First-principles data

| compound | space group | system | theory | remark | ω_max(Γ) [cm-1] | measured |
|---|---|---|---|---|---|---|
| ceria (CeO2) | Fm-3m | +4.5% shear strain between [001] and [110] | r²SCAN | without LO-TO splitting | 437 | unstrained CeO2 (fluorite, Fm-3m): highest zone-centre phonon 465 cm⁻¹ |
| Heusler Co2MnSb | - | - | LDA | without LO-TO splitting | 244 | - |
| Mg2Ge | P-62m | - | GGA-PBEsol | without LO-TO splitting | 306 | - |
| In2B3As3Sb2 | Imm2, #44 | pressurized to 16 GPa | r²SCAN | doubtful: the k-mesh, or the interpolation on it, may be too coarse; without LO-TO splitting | 746 | - |
| AlB2-type hafnium diboride | - | under uniaxial strain of +1% in the [1-100] direction | GGA-PBEsol | without LO-TO splitting | 814 | - |
| RbLi2CuSe2 | I4mm, #107 | - | GGA-PBEsol | without LO-TO splitting | 342 | - |
| GaAl2N2P | P21 | - | GGA-PBEsol | without LO-TO splitting | 669 | - |
| Pb2TeBr2 | R-3m, #166 | using the Pb2TeI2 cell parameters | optB88-vdW | without LO-TO splitting | 115 | - |
| Zr2Ti2GeSi | P4mm, #99 | - | SOGGA | without LO-TO splitting | 353 | - |
| ScCuSi | P6_3/mmc, #194 | +1.6% (0001) biaxial strain | GGA-PBEsol | without LO-TO splitting | 342 | - |
| Nb4B2SnTe | P-6m2, #187 | under uniaxial strain of -2.4% in the [11-20] direction | r²SCAN | without LO-TO splitting | 636 | - |
| TaRe3S4Se4 | P3m1, #156 | - | rVV10 | without LO-TO splitting | 379 | - |